We ran PBEsol on VAl (P-6m2) and found that its DOS near EF (about ±0.2 eV) is 0.698 states/eV per atom and its Fermi velocity averaged over the Fermi surface is 3.611 10⁵ m/s.
We ran PBE+D4 on Ga3AlN4 (R-3m) (-0.75% biaxial strain in the (0001) plane) and found that its electron band mass is 0.26 m_0.
We ran PBE on ordered Mg1.5Zn1.5P2 (P-43m) and found that its direction-averaged hole mass mh (harmonic mean) is 0.241 m_0.
When Pb2SnSe3 (P-3m1) (at 2 GPa) is calculated with MACE-MPA-0 (machine-learned potential), the wavenumber of the lowest-lying optical phonon at the Brillouin zone centre (negative if imaginary) is 46.61 cm⁻¹.
When rock-salt strontium selenide (uniaxial strain ε = +1.2% along [001]) is calculated with GLLB-SC, the theoretical smallest direct gap is 4.836 eV. When unstrained SrSe (NaCl type, Fm-3m) is measured, the smallest direct gap is 4.47 eV (single crystal, 2 K, direct gap at X point).
We ran PBEsol on CaAl2HfO6 (R32) and found that its electron band mass is 0.68 m_0.
We ran r2SCAN on PtCu2Al3 (P4/mmm) and found that its a is 3.102 Å, its unit cell dimension c is 8.425 Å, its D_calc is 8.259 g/cm³, its avg. NN distance rNN is 2.596 Å, its shortest Pt–X distance (X in the first shell) is 2.629 Å and its distance from platinum to the furthest atom in its first coordination sphere is 3.102 Å.
When Si7C (P-43m) (-4.5% (001) biaxial strain) is calculated with LDA, the theoretical electronic band gap is 0.0 eV.
When ordered In0.5Ga0.5N (P-6m2) is calculated with LDA (remark: doubtful: it includes the strain energy of another functional's geometry), the formation energy from the elements is -0.2 eV per atom.
When MgSiAs2O8 (Amm2) (uniaxial strain ε = -1% along [010]) is calculated with TASK, the theoretical electronic band gap is 4.0 eV.
When ordered Cd0.5Zn0.5S0.5Se0.5 (R3m) is calculated with HSE06@PBE, the theoretical electronic band gap is 2.1 eV. When Cd0.5Zn0.5S0.5Se0.5 (wurtzite, P63mc) is measured, the band gap is 2.43 eV (film, 300 K, optical transmission).
When CuGaO2 (R3m) is calculated with r2SCAN+D4, the theoretical electronic band gap is 0.0 eV. Experiment gives CuGaO2 (delafossite) an optical gap of 3.6 eV (direct absorption edge).